{"compound": "Mg3Ag2Ga4Al2", "space_group": "P-3m1", "method": "r2SCAN", "principal component of the electric field gradient at the silver site [×10²¹ V/m²]": 1.15, "electric field gradient asymmetry η at the silver nucleus": 0.00, "principal component of the electric field gradient at the aluminum site [×10²¹ V/m²]": 0.08, "electric field gradient asymmetry η at the aluminum nucleus": 0.00, "unsigned quadrupole coupling constant (QCC) of Al [MHz]": 0.288, "max. NQR freq. (Al) [MHz]": 0.086}
{"compound": "PdAu7", "space_group": "Fm-3m", "method": "r2SCAN", "principal component of the electric field gradient at the palladium site [×10²¹ V/m²]": 0.00}
{"compound": "Na₂PuZrTe₄", "space_group": "P2/m", "method": "r2SCAN+rVV10", "principal component of the electric field gradient at the zirconium site [×10²¹ V/m²]": -2.68, "electric field gradient asymmetry η at the zirconium nucleus": 0.33, "unsigned quadrupole coupling constant (QCC) of Zr [MHz]": 11.4, "max. NQR freq. (Zr) [MHz]": 3.36}
{"compound": "Ag₂Au₂Zn", "space_group": "C2/c", "method": "r2SCAN", "principal component of the electric field gradient at the silver site [×10²¹ V/m²]": -1.68, "electric field gradient asymmetry η at the silver nucleus": 0.49, "principal component of the electric field gradient at the zinc site [×10²¹ V/m²]": -1.25, "electric field gradient asymmetry η at the zinc nucleus": 0.79, "unsigned quadrupole coupling constant (QCC) of Zn [MHz]": 3.70, "max. NQR freq. (Zn) [MHz]": 1.01}
{"compound": "La₂YP₃", "space_group": "P3̄m1", "method": "r2SCAN+rVV10", "principal component of the electric field gradient at the lanthanum site [×10²¹ V/m²]": -0.26, "electric field gradient asymmetry η at the lanthanum nucleus": 0.00, "unsigned quadrupole coupling constant (QCC) of La [MHz]": 1.30, "max. NQR freq. (La) [MHz]": 0.279, "principal component of the electric field gradient at the yttrium site [×10²¹ V/m²]": 0.12, "electric field gradient asymmetry η at the yttrium nucleus": 0.00}
{"compound": "ZrCrB", "space_group": "P4/nmm", "method": "r2SCAN", "principal component of the electric field gradient at the zirconium site [×10²¹ V/m²]": 0.58, "electric field gradient asymmetry η at the zirconium nucleus": 0.00, "unsigned quadrupole coupling constant (QCC) of Zr [MHz]": 2.47, "max. NQR freq. (Zr) [MHz]": 0.742, "principal component of the electric field gradient at the chromium site [×10²¹ V/m²]": -2.15, "electric field gradient asymmetry η at the chromium nucleus": 0.00}
{"compound": "KIn₂PaCl₈", "space_group": "P2/m", "method": "r2SCAN+rVV10", "principal component of the electric field gradient at the potassium site [×10²¹ V/m²]": -1.76, "electric field gradient asymmetry η at the potassium nucleus": 0.53, "unsigned quadrupole coupling constant (QCC) of K [MHz]": 2.56, "max. NQR freq. (K) [MHz]": 1.34, "principal component of the electric field gradient at the indium site [×10²¹ V/m²]": 11.5, "electric field gradient asymmetry η at the indium nucleus": 0.72}
{"compound": "CaScTiPt₂", "space_group": "I4̄m2", "method": "r2SCAN", "principal component of the electric field gradient at the calcium site [×10²¹ V/m²]": 1.83, "electric field gradient asymmetry η at the calcium nucleus": 0.00, "unsigned quadrupole coupling constant (QCC) of Ca [MHz]": 1.80, "max. NQR freq. (Ca) [MHz]": 0.386, "principal component of the electric field gradient at the scandium site [×10²¹ V/m²]": 3.67, "electric field gradient asymmetry η at the scandium nucleus": 0.00}
{"compound": "RhPd₃", "space_group": "I4/mmm", "method": "r2SCAN", "principal component of the electric field gradient at the rhodium site [×10²¹ V/m²]": -0.66, "electric field gradient asymmetry η at the rhodium nucleus": 0.00}
{"compound": "Sr₆CuBi₂", "space_group": "P6̄2m", "method": "r2SCAN+rVV10", "principal component of the electric field gradient at the copper site [×10²¹ V/m²]": 4.00, "electric field gradient asymmetry η at the copper nucleus": 0.00, "unsigned quadrupole coupling constant (QCC) of Cu [MHz]": 21.3, "max. NQR freq. (Cu) [MHz]": 10.6, "principal component of the electric field gradient at the bismuth site [×10²¹ V/m²]": -0.69, "electric field gradient asymmetry η at the bismuth nucleus": 0.00}
{"compound": "YNiCu", "space_group": "Pmma", "method": "r2SCAN", "principal component of the electric field gradient at the yttrium site [×10²¹ V/m²]": -3.91, "electric field gradient asymmetry η at the yttrium nucleus": 0.23, "principal component of the electric field gradient at the nickel site [×10²¹ V/m²]": 1.77, "electric field gradient asymmetry η at the nickel nucleus": 0.81, "unsigned quadrupole coupling constant (QCC) of Ni [MHz]": 6.92, "max. NQR freq. (Ni) [MHz]": 3.82}
{"compound": "HfFe5P3", "space_group": "P21/m", "method": "r2SCAN", "principal component of the electric field gradient at the hafnium site [×10²¹ V/m²]": -5.41, "electric field gradient asymmetry η at the hafnium nucleus": 0.47, "unsigned quadrupole coupling constant (QCC) of Hf [MHz]": 441, "max. NQR freq. (Hf) [MHz]": 92.3}
{"compound": "GdPd₂Ge₂", "space_group": "I4/mmm", "method": "r2SCAN", "principal component of the electric field gradient at the gadolinium site [×10²¹ V/m²]": -1.07, "electric field gradient asymmetry η at the gadolinium nucleus": 0.04, "unsigned quadrupole coupling constant (QCC) of Gd [MHz]": 32.8, "max. NQR freq. (Gd) [MHz]": 16.4, "principal component of the electric field gradient at the palladium site [×10²¹ V/m²]": 1.83, "electric field gradient asymmetry η at the palladium nucleus": 0.03}
{"compound": "SrMg₂Zn₂In₂", "space_group": "R3̄m", "method": "r2SCAN", "principal component of the electric field gradient at the indium site [×10²¹ V/m²]": 1.26, "electric field gradient asymmetry η at the indium nucleus": 0.00, "unsigned quadrupole coupling constant (QCC) of In [MHz]": 23.5, "max. NQR freq. (In) [MHz]": 3.92}
{"compound": "Lu₅Ga₃O", "space_group": "I4/mcm", "method": "r2SCAN", "principal component of the electric field gradient at the oxygen site [×10²¹ V/m²]": 0.45, "electric field gradient asymmetry η at the oxygen nucleus": 0.00, "unsigned quadrupole coupling constant (QCC) of O [MHz]": 0.276, "max. NQR freq. (O) [MHz]": 0.083}
{"compound": "Ni4CuGa3", "space_group": "P4/mmm", "method": "r2SCAN", "principal component of the electric field gradient at the nickel site [×10²¹ V/m²]": -2.27, "electric field gradient asymmetry η at the nickel nucleus": 0.44, "unsigned quadrupole coupling constant (QCC) of Ni [MHz]": 8.88, "max. NQR freq. (Ni) [MHz]": 4.58, "principal component of the electric field gradient at the copper site [×10²¹ V/m²]": -1.98, "electric field gradient asymmetry η at the copper nucleus": 0.01}
{"compound": "NbPd₂Pt₂", "space_group": "C2/m", "method": "r2SCAN", "principal component of the electric field gradient at the niobium site [×10²¹ V/m²]": 3.17, "electric field gradient asymmetry η at the niobium nucleus": 0.94, "unsigned quadrupole coupling constant (QCC) of Nb [MHz]": 24.5, "max. NQR freq. (Nb) [MHz]": 3.78, "principal component of the electric field gradient at the palladium site [×10²¹ V/m²]": -3.35, "electric field gradient asymmetry η at the palladium nucleus": 0.68}
{"compound": "La₄AuAsS₂", "space_group": "P2/m", "method": "r2SCAN+rVV10", "principal component of the electric field gradient at the arsenic site [×10²¹ V/m²]": 1.26, "electric field gradient asymmetry η at the arsenic nucleus": 0.58, "unsigned quadrupole coupling constant (QCC) of As [MHz]": 9.47, "max. NQR freq. (As) [MHz]": 4.99}
{"compound": "MnNi₂", "space_group": "Pnma", "method": "r2SCAN", "principal component of the electric field gradient at the manganese site [×10²¹ V/m²]": 0.47, "electric field gradient asymmetry η at the manganese nucleus": 0.04, "unsigned quadrupole coupling constant (QCC) of Mn [MHz]": 3.72, "max. NQR freq. (Mn) [MHz]": 1.12}
{"compound": "Ti₂Pd₂Pt₅", "space_group": "C2/m", "method": "r2SCAN", "principal component of the electric field gradient at the titanium site [×10²¹ V/m²]": 1.69, "electric field gradient asymmetry η at the titanium nucleus": 0.43, "unsigned quadrupole coupling constant (QCC) of Ti [MHz]": 10.1, "max. NQR freq. (Ti) [MHz]": 2.12, "principal component of the electric field gradient at the palladium site [×10²¹ V/m²]": -3.63, "electric field gradient asymmetry η at the palladium nucleus": 0.73}
{"compound": "La₂NiCu₃Sb₄", "space_group": "P4̄m2", "method": "r2SCAN", "principal component of the electric field gradient at the lanthanum site [×10²¹ V/m²]": -1.73, "electric field gradient asymmetry η at the lanthanum nucleus": 0.98, "unsigned quadrupole coupling constant (QCC) of La [MHz]": 8.61, "max. NQR freq. (La) [MHz]": 1.65, "principal component of the electric field gradient at the nickel site [×10²¹ V/m²]": -0.57, "electric field gradient asymmetry η at the nickel nucleus": 0.00}
{"compound": "AgBiSeF₂", "space_group": "Cmcm", "method": "r2SCAN", "principal component of the electric field gradient at the silver site [×10²¹ V/m²]": -22.2, "electric field gradient asymmetry η at the silver nucleus": 0.00, "principal component of the electric field gradient at the bismuth site [×10²¹ V/m²]": -39.1, "electric field gradient asymmetry η at the bismuth nucleus": 0.97, "unsigned quadrupole coupling constant (QCC) of Bi [MHz]": 399, "max. NQR freq. (Bi) [MHz]": 61.1}
{"compound": "C₁₈H₂₀N₂NiO₄", "space_group": "P1̄", "method": "r2SCAN+rVV10", "principal component of the electric field gradient at the nitrogen site [×10²¹ V/m²]": 8.80, "electric field gradient asymmetry η at the nitrogen nucleus": 0.30, "unsigned quadrupole coupling constant (QCC) of N [MHz]": 4.35, "max. NQR freq. (N) [MHz]": 3.59, "principal component of the electric field gradient at the nickel site [×10²¹ V/m²]": -20.1, "electric field gradient asymmetry η at the nickel nucleus": 0.30}
{"compound": "Ca₂Pd₆GeB", "space_group": "R3̄m", "method": "r2SCAN", "principal component of the electric field gradient at the calcium site [×10²¹ V/m²]": 0.82, "electric field gradient asymmetry η at the calcium nucleus": 0.00, "unsigned quadrupole coupling constant (QCC) of Ca [MHz]": 0.811, "max. NQR freq. (Ca) [MHz]": 0.174, "principal component of the electric field gradient at the palladium site [×10²¹ V/m²]": -7.14, "electric field gradient asymmetry η at the palladium nucleus": 0.31}
{"compound": "Mn₄ZnInC₂", "space_group": "P6̄m2", "method": "r2SCAN", "principal component of the electric field gradient at the zinc site [×10²¹ V/m²]": -5.93, "electric field gradient asymmetry η at the zinc nucleus": 0.00, "unsigned quadrupole coupling constant (QCC) of Zn [MHz]": 17.5, "max. NQR freq. (Zn) [MHz]": 5.24, "principal component of the electric field gradient at the indium site [×10²¹ V/m²]": -13.2, "electric field gradient asymmetry η at the indium nucleus": 0.00}
{"compound": "Yb₂RuH₆", "space_group": "Fm3̄m", "method": "r2SCAN", "principal component of the electric field gradient at the ytterbium site [×10²¹ V/m²]": 0.00, "principal component of the electric field gradient at the ruthenium site [×10²¹ V/m²]": 0.00, "principal component of the electric field gradient at the hydrogen site [×10²¹ V/m²]": 0.77, "electric field gradient asymmetry η at the hydrogen nucleus": 0.00, "unsigned quadrupole coupling constant (QCC) of H [MHz]": 0.053, "max. NQR freq. (H) [MHz]": 0.040}
{"compound": "AgAuF₃", "space_group": "Pmmn", "method": "r2SCAN", "principal component of the electric field gradient at the silver site [×10²¹ V/m²]": -6.54, "electric field gradient asymmetry η at the silver nucleus": 0.49}
{"compound": "Sc₄Ru₇Si₆", "space_group": "Im3̄m", "method": "r2SCAN", "principal component of the electric field gradient at the scandium site [×10²¹ V/m²]": 5.70, "electric field gradient asymmetry η at the scandium nucleus": 0.00, "unsigned quadrupole coupling constant (QCC) of Sc [MHz]": 30.3, "max. NQR freq. (Sc) [MHz]": 6.50, "principal component of the electric field gradient at the silicon site [×10²¹ V/m²]": 0.87, "electric field gradient asymmetry η at the silicon nucleus": 0.00}
{"compound": "Mg₂In₃CrS₈", "space_group": "R3̄m", "method": "r2SCAN", "principal component of the electric field gradient at the magnesium site [×10²¹ V/m²]": 0.171, "electric field gradient asymmetry η at the magnesium nucleus": 0.00, "unsigned quadrupole coupling constant (QCC) of Mg [MHz]": 0.823, "max. NQR freq. (Mg) [MHz]": 0.247, "principal component of the electric field gradient at the indium site [×10²¹ V/m²]": 2.42, "electric field gradient asymmetry η at the indium nucleus": 0.67}
{"compound": "BaTiO3", "space_group": "Amm2", "method": "r2SCAN", "principal component of the electric field gradient at the barium site [×10²¹ V/m²]": 0.78, "electric field gradient asymmetry η at the barium nucleus": 0.67, "unsigned quadrupole coupling constant (QCC) of Ba [MHz]": 4.44, "max. NQR freq. (Ba) [MHz]": 2.38, "principal component of the electric field gradient at the titanium site [×10²¹ V/m²]": 1.51, "electric field gradient asymmetry η at the titanium nucleus": 0.66, "expt.": "BaTiO3 (P4mm): quadrupole coupling = 2.8 MHz (for Ba, for ¹³⁷Ba, at room temperature)"}
{"compound": "CaYInCl₆", "space_group": "P3̄1c", "method": "r2SCAN+rVV10", "principal component of the electric field gradient at the indium site [×10²¹ V/m²]": 0.33, "electric field gradient asymmetry η at the indium nucleus": 0.00, "unsigned quadrupole coupling constant (QCC) of In [MHz]": 6.20, "max. NQR freq. (In) [MHz]": 1.03, "principal component of the electric field gradient at the chlorine site [×10²¹ V/m²]": -3.57, "electric field gradient asymmetry η at the chlorine nucleus": 0.66}
{"compound": "Y₂RuZn", "space_group": "P4/mmm", "method": "r2SCAN", "principal component of the electric field gradient at the yttrium site [×10²¹ V/m²]": 0.29, "electric field gradient asymmetry η at the yttrium nucleus": 0.00, "principal component of the electric field gradient at the ruthenium site [×10²¹ V/m²]": 3.55, "electric field gradient asymmetry η at the ruthenium nucleus": 0.00, "unsigned quadrupole coupling constant (QCC) of Ru [MHz]": 39.5, "max. NQR freq. (Ru) [MHz]": 11.9}